{"compound": "LaTaN₂O", "space_group": "No. 69", "system": "+0.75% (001) biaxial strain", "method": "HSE06 hybrid DFT", "remark": "doubtful", "electron effective mass [mₑ]": 0.36}
{"compound": "W₂VSe₄Te₂", "space_group": "No. 156", "system": "-1% (0001) biaxial strain", "method": "rVV10", "remark": "doubtful", "spin polarization ratio near the Fermi energy [%]": -31.86}
{"compound": "LaSb", "space_group": "No. 194", "method": "PET-OMat-S (machine-learned potential)", "average volume per atom [Å³/atom]": 36.4, "measured": "LaSb (Fm-3m): volume = 34.17 Å³/atom (diffraction)"}
{"compound": "PtS2F2", "space_group": "C2/m", "system": "at 3 GPa", "method": "r²SCAN+rVV10", "density of states within about 0.2 eV of the Fermi energy [states/eV per atom]": 0.409}
{"compound": "Co2Ni3Si10", "space_group": "Immm", "system": "+1.2% biaxial strain in the (001) plane", "method": "DFT-LDA", "density of states within about 0.4 eV of the Fermi energy [states/eV per atom]": 0.190}
{"compound": "Bi₇SbSe₁₂", "space_group": "No. 6", "method": "PET-OMAD-S+D3(BJ) (machine-learned potential)", "GH [GPa]": 22.63, "VRH Young's modulus [GPa]": 58.86, "Poisson's ratio (Hill)": 0.301, "aggregate compressional wave velocity VP [km s⁻¹]": 3.112, "polycrystalline transverse sound velocity [km s⁻¹]": 1.662, "Debye temperature derived from elastic moduli [K]": 187.4}
{"compound": "C28H12F4N4O2S2", "space_group": "P-1", "method": "PET-MAD-S 1.6+D3(BJ) (machine-learned potential)", "average volume per atom [Å³/atom]": 11.3, "measured": "volume = 11.58 Å³/atom (298 K, diffraction)"}
{"compound": "AlRhCu₂Ni₂", "space_group": "No. 44", "method": "HISS", "remark": "doubtful: the average over energy may be far from the value at the Fermi level itself, and can even change the other way", "density of states within about 0.2 eV of the Fermi energy [states/eV per atom]": 0.417}
{"compound": "Zr₅TaGe₄", "space_group": "No. 83", "system": "-2% (001) biaxial strain", "method": "rVV10", "remark": "doubtful: the k-mesh, or the interpolation on it, may be too coarse", "density of states within about 0.2 eV of the Fermi energy [states/eV per atom]": 0.670}
{"compound": "YZn₂In", "space_group": "No. 63", "system": "at the lattice parameters of YZn₂Al", "method": "r2SCAN meta-GGA", "mean nearest-neighbour distance [Å]": 2.628, "average of the 11 shortest interatomic distances from the In site [Å]": 2.946}
{"compound": "HgB₂GeO₆", "space_group": "No. 148", "method": "GGA-PBEsol", "hole effective mass mh* harmonically averaged over directions [mₑ]": 1.715}
{"compound": "Ti₄CoNi₃Si₄", "space_group": "No. 6", "system": "under uniaxial strain of -1.5% in the [010] direction", "method": "PET-OMat-S (machine-learned potential)", "average volume per atom [Å³/atom]": 13.1}
{"compound": "zavaritskite (BiOF)", "space_group": "P4/nmm", "method": "PET-OMat-S (machine-learned potential)", "average volume per atom [Å³/atom]": 15.6, "measured": "volume = 14.57 Å³/atom (diffraction)"}
{"compound": "La₂ZrN₂Se₂", "space_group": "No. 139", "method": "MGGAC", "remark": "doubtful", "electron effective mass [mₑ]": 0.33}
{"compound": "CoPtPd₂Si₅", "space_group": "No. 156", "system": "under uniaxial strain of +1.5% in the [0001] direction", "method": "r2SCAN meta-GGA", "lattice parameter a [Å]": 3.715, "lattice parameter c [Å]": 11.51, "density ρ [g cm⁻³]": 7.327, "mean nearest-neighbour distance [Å]": 2.353, "d_min(Co–first shell) [Å]": 2.160, "maximum first-shell Co–neighbour separation r_max [Å]": 2.656}
{"compound": "ScPb₂NbO₆", "space_group": "No. 38", "method": "MACE-MPA-0 (machine-learned potential)", "GH [GPa]": 44.27, "VRH Young's modulus [GPa]": 114.6, "Poisson's ratio (Hill)": 0.294, "aggregate compressional wave velocity VP [km s⁻¹]": 4.527, "polycrystalline transverse sound velocity [km s⁻¹]": 2.445, "Debye temperature derived from elastic moduli [K]": 332.9}
{"compound": "In₂O₃", "space_group": "No. 12", "system": "+1.5% (001) biaxial strain", "method": "r2SCAN meta-GGA", "average volume per atom [Å³/atom]": 12.5, "measured": "unstrained In2O3 (R-3c): volume = 12.61 Å³/atom (diffraction)"}
{"compound": "SnVMoS₆", "space_group": "No. 156", "system": "at a pressure of 2 GPa", "method": "rev-vdW-DF2", "average volume per atom [Å³/atom]": 18.4}
{"compound": "NbVCo₆", "space_group": "No. 187", "method": "DFT-LDA", "remark": "doubtful: it includes the strain energy of another functional's geometry", "E_form [eV/atom]": -0.24}
{"compound": "Nb₂V₃Fe", "space_group": "No. 166", "method": "GGA-PBEsol", "density of states within about 0.2 eV of the Fermi energy [states/eV per atom]": 0.943}
{"compound": "SrCaZnP₂", "space_group": "No. 36", "system": "-3% (001) biaxial strain", "method": "PET-OMat-S+D3(BJ) (machine-learned potential)", "average volume per atom [Å³/atom]": 21.9}
{"compound": "Sc₂ZrTaN₄", "space_group": "No. 10", "system": "under uniaxial strain of +0.75% in the [001] direction", "method": "r2SCAN meta-GGA", "density of states within about 0.2 eV of the Fermi energy [states/eV per atom]": 0.273, "strain energy per atom [meV atom⁻¹]": 0.722, "applied uniaxial stress (σ > 0 for tension) [GPa]": 2.962}
{"compound": "S", "space_group": "No. 15", "system": "[010], [001] shear strain component = +1.5%", "method": "HSE06+D3", "calculated minimum direct band gap [eV]": 3.151, "strain energy per atom [meV atom⁻¹]": 0.097, "shear stress [GPa]": 0.068}
{"compound": "Cu₃In", "space_group": "No. 225", "method": "GGA-PBEsol", "density of states within about 0.2 eV of the Fermi energy [states/eV per atom]": 0.268, "⟨vF⟩ [10⁵ m/s]": 12.36}